{"compound": "Ru2Co2Cu3Al7", "space_group": "No. 99", "system": "(001) biaxial strain, ε_∥ = +2.4%, ε_⊥ = 0", "method": "PBE", "⟨d_NN⟩ [angstrom]": 2.577, "d_min(Ru–first shell) [angstrom]": 2.544, "largest Ru–ligand distance in the first coordination shell [angstrom]": 3.039}
{"compound": "MgGeN2", "space_group": "P3m1", "system": "+1.6% uniaxial strain along [0001], other dimensions held", "method": "HSE06", "theoretical minimum direct band gap [eV]": 1.155, "observed": "MgGeN2 (Pna21): band gap = 4.28 eV (film, optical transmittance)"}
{"compound": "manganese(II) sulfide (MnS)", "space_group": "No. 119", "system": "(001) in-plane biaxial strain of +1%", "method": "PBEsol", "largest local spin magnetic moment μ_spin [μ_B]": 3.771, "energy difference ΔE with respect to the unstrained lattice [meV atom⁻¹]": 0.608, "⟨σ_∥⟩ (tension positive) [GPa]": 0.600, "observed": "unstrained MnS (α, Fm-3m): ordered moment = 5 μB (for Mn, low temperature, neutron diffraction)"}
{"compound": "SrCuFeF6", "space_group": "No. 163", "method": "r2SCAN", "largest local spin magnetic moment μ_spin [μ_B]": 4.010}